DFT results

When Ti4WC5 (R-3m) (biaxially strained by +1.6% in the (0001) plane) is calculated with DFT (LDA), the electronic density of states near the Fermi level (within about 0.2 eV) is 0.283 states/eV per atom.
We ran DFT-HSE06 on BiScO3 (R3c) (-1.5% biaxial strain in the (0001) plane) and found that its computed VBM–CBM gap is 4.22 eV.
We ran MACE-MPA-0 (machine-learned potential) on HfZr2Nb2N5 (R3m) (biaxially strained by +1.6% in the (0001) plane) and found that its E_strained − E_unstrained is 6.117 meV per atom and its ⟨σ_∥⟩ (tension positive) is 5.222 GPa.
We ran DFT-PBEsol on Ru5Cu2Al3 (P2/m) (under an applied pressure of 10 GPa) and found that its first-shell Ru bond distance (max.) is 2.940 angstrom and its relative volume variation is -3.930 %.
When Zn2SeTe (P3m1) (biaxially strained by +2% in the (0001) plane) is calculated with PET-OMat-S+D3(BJ) (machine-learned potential), the lowest optical-branch frequency at the BZ center (negative for an imaginary mode) is 39.54 cm⁻¹.
We ran HSE06@PBE on Zn2SSe (R3m) (under an applied pressure of 2 GPa) and found that its computed min. direct gap is 2.716 eV.
We ran DFT (LDA) on chalcopyrite copper gallium disulfide and found that its formation enthalpy is -0.74 eV/atom.
When NaFeSn2O6 (C2/c) (biaxially strained by -0.8% in the (001) plane) is calculated with DFT-r2SCAN (remark: not the ground state), the maximum local spin moment is 4.121 μB, the E_strained − E_unstrained is 0.602 meV per atom and the ⟨σ_∥⟩ (tension positive) is -0.809 GPa.
When palladium disulfide (PdS2) (P-3m1) is calculated with DFT-PBE, the electronic density of states near the Fermi level (within about 0.2 eV) is 0.311 states/eV per atom.
When Y3Sc4N7 (C2/m) (43% unlike-species pairs, C2/m ordering) is calculated with DFT-r2SCAN, the formation enthalpy is -2.08 eV/atom.
We ran DFT-PBEsol on Zn2HfSnO6 (R3) (under biaxial strain of +2.4% in the (11-20) plane, other dimensions fixed) and found that its E_strained − E_unstrained is 12.77 meV per atom and its ⟨σ_∥⟩ (tension positive) is 5.987 GPa.
When Ni3Cu5 (P2/m) (biaxially strained by -1.5% in the (010) plane) is calculated with SevenNet-0 (machine-learned potential), the mean atomic volume is 11.3 Å³ per atom.
When sodium niobium oxide (NaNbO3) (Amm2) is calculated with GW (G0W0 from PBEsol), the computed min. direct gap is 4.588 eV. Experimentally, NaNbO3 (Pbcm) has a smallest direct gap of 4.45 eV (295 K, spectroscopic ellipsometry).
When PbCdS2 (R-3m) is calculated with DFT-HSE06, the computed min. direct gap is 1.771 eV.
We ran DFT-PBE on Sn3SiGe4 (Amm2) (-0.8% axial strain in the [001] direction) and found that its lattice parameter a is 4.298 angstrom, its lattice parameter b is 8.604 angstrom, its unit-cell parameter c is 12.10 angstrom, its density is 5.010 g/cm³, its average nearest-neighbour interatomic distance is 2.565 angstrom and its minimum first-shell distance around Sn is 2.627 angstrom.
When W4S3Se5 (P3m1) (25% unlike-species pairs, P3m1 ordering) is calculated with DFT-r2SCAN (remark: doubtful: it includes the strain energy of another functional's geometry), the energy measured from that of the P3m1 ordering with an unlike-pair fraction of 30% is 2.767 meV per atom.